First-principles data

## zinc-blende SiGe (F-43m)
MS2 results
average volume per atom: 21 Å^3/atom

## RbMg4P2As (P4/mmm)
PET-OMat-S (machine-learned potential) results
average volume per atom: 25 Å^3/atom

## CdO (Pm-3m)
DFT-LDA results
remark: doubtful: it includes the strain energy of another functional's geometry
energy difference ΔE with respect to the zincblende phase: 290.4 meV atom⁻¹

## ScTi3 (P63/mmc)
DFT-LDA results
theoretical Eg: 0.0 eV

## Ca2PI (R3m)
HSE06 hybrid DFT results
theoretical Eg: 2.5 eV

## SrLaAg2Si2 (P-3m1)
r2SCAN+SOC results
DOS near EF (about ±0.2 eV): 0.412 states/eV per atom

## Fr2NaTlF6 (Fm-3m)
PET-MAD-S 1.6 (machine-learned potential) results
lowest zone-center optical phonon frequency (negative if imaginary): 36.64 1/cm

## CdSe (cadmium(II) selenide) (R3m), -3% uniaxial strain along [1-100], other dimensions held
r2SCAN+rVV10 results
theoretical Eg: 1.0 eV
experiment: unstrained CdSe (P63mc): band gap 1.7 eV (300 K)

## MgCd2SbClI2 (Pm)
GGA-PBEsol results
directionally averaged hole effective mass (harmonic mean): 0.271 m_e
isotropic shear modulus μ (Hill approximation): 6.05 GPa
modulus of elasticity (Hill average): 16.25 GPa
Poisson's ratio (Voigt–Reuss–Hill average): 0.342
longitudinal wave velocity of the polycrystalline aggregate: 2.435 km s⁻¹

## Cu2ScAlSe4 (I-42m)
PET-OMat-S (machine-learned potential) results
lowest zone-center optical phonon frequency (negative if imaginary): 54.43 1/cm

## TiSnPtS6 (R3), at 4 GPa
PET-MAD-S 1.6+D3(BJ) (machine-learned potential) results
average volume per atom: 19 Å^3/atom

## MgCdZn3O5 (Imm2)
HSE06 hybrid DFT results
theoretical smallest valence-to-conduction band gap at the same k-point: 2.236 eV
directionally averaged hole effective mass (harmonic mean): 0.844 m_e

## AlTe (Fm-3m), -0.75% uniaxial strain along [001]
LDA+SOC results
DOS near EF (about ±0.2 eV): 0.452 states/eV per atom
average vF: 9.660 10⁵ m/s

## Ca2SnTe3 (Immm)
GGA-PBEsol results
remark: doubtful
mean high-frequency relative permittivity: 12.44
direction-averaged n(0): 3.527

## Sc2ZrPdPt2 (C2/c), +1% biaxial strain in the (001) plane
r2SCAN meta-GGA results
lowest zone-center optical phonon frequency (negative if imaginary): -53.70 1/cm

## delafossite silver indium oxide, -2% uniaxial strain along [11-20]
WC results
remark: without LO-TO splitting
highest Γ-point phonon frequency: 602 1/cm
experiment: unstrained AgInO2 (3-layer polytype, R-3m): highest zone-centre phonon 614 cm⁻¹ (powder, Raman)

## ilmenite cadmium metastannate (R-3), -0.75% uniaxial strain along [11-20]
r2SCAN meta-GGA results
average volume per atom: 13 Å^3/atom

## Ca2V2O7 (calcium pyrovanadate) (P-1), +1% biaxial strain in the (001) plane
DFT-LDA results
theoretical smallest valence-to-conduction band gap at the same k-point: 2.784 eV
experiment: unstrained Ca2V2O7 (P-1): band gap 2.67 eV (powder, UV-visible absorption edge)

## LaLuY2O6 (Pm)
r2SCAN0 results
theoretical Eg: 6.5 eV

## ordered MgSe0.5Te0.5 (R3m)
DFT-LDA results
remark: doubtful: it includes the strain energy of another functional's geometry
total energy with respect to the P3m1 structure: 3.90 meV atom⁻¹

## TiCuZn (P4mm)
GGA-PBEsol results
resistivity–mean free path product in the basal plane: 5.990 10⁻¹⁶ Ω m²
ρ × λ parallel to the c axis: 11.99 10⁻¹⁶ Ω m²
Poisson's ratio (Voigt–Reuss–Hill average): 0.368

## Sr2ZnO2Cl2 (I4/mmm)
GGA-PBEsol results
θD from the mean sound velocity: 350.9 K

## BaAlGaSe4 (Ama2), -3% uniaxial strain along [001]
PBEsol+D3(BJ) results
theoretical smallest valence-to-conduction band gap at the same k-point: 2.490 eV

## Fr2CdH4 (I4/mmm), on the lattice of Fr2MgH4
SOGGA results
remark: without LO-TO splitting
highest Γ-point phonon frequency: 1072 1/cm

## ordered W0.5Mo0.5Pt (Pmm2)
AM05 results
remark: doubtful: it includes the strain energy of another functional's geometry
ΔEf: -0.3 eV per atom

## MgCd2BeS4 (Pm)
DFT-LDA results
theoretical Eg: 1.7 eV

## Al2TeS (R3m)
GGA-PBEsol results
DOS near EF (about ±0.2 eV): 0.280 states/eV per atom
average vF: 6.847 10⁵ m/s

## BaSeI (Immm)
PET-MAD-S 1.6 (machine-learned potential) results
lowest zone-center optical phonon frequency (negative if imaginary): 40.66 1/cm
average κL at 300 K: 1.475 W/(m·K)
κl,avg (300 K, no isotope scattering): 1.478 W/(m·K)

## VRuIrGa (F-43m), at 3 GPa
DFT-LDA results
theoretical Eg: 0.0 eV

## ScMnAsO (P4/nmm), +0.5% biaxial strain in the (001) plane
r2SCAN+rVV10 results
DOS near EF (about ±0.2 eV): 0.491 states/eV per atom
spin polarization around the Fermi energy: 23.06 %
maximum site-projected spin moment: 3.398 Bohr magnetons
elastic strain energy: 0.342 meV atom⁻¹
direction-averaged in-plane stress σip (positive for tension): 0.812 GPa

## L12 TiPt3 (Pm-3m), at 12 GPa
GGA-PBEsol results
average volume per atom: 14 Å^3/atom
experiment: TiPt3 (Pm-3m) at ambient pressure: volume 14.80 Å³/atom (diffraction)

## Ti4Ga3Hg (I4/mmm)
HSE06 hybrid DFT results
lowest zone-center optical phonon frequency (negative if imaginary): 95.28 1/cm